Simulation summary

Calculations on Hf2TiSnC2O2 (Pm) (2 + 2 superlattice) with GGA-PBEsol yield a mean atomic volume of 13 Å³/atom.
Calculations on K4Ag2AsP (C2/m) (2 + 2 superlattice) with GGA-PBE yield a mean atomic volume of 30 Å³/atom.
Experiment gives Y2O3 (Ia-3) a volume of 14.89 Å³/atom (diffraction). With GGA-PBEsol, we obtain for A-type Y₂O₃ (No. 164) a mean atomic volume of 13 Å³/atom.
Calculations on Li2TaSbS6 (R3) (1 + 1 superlattice) with PET-OMat-S (machine-learned potential) yield a mean atomic volume of 20 Å³/atom.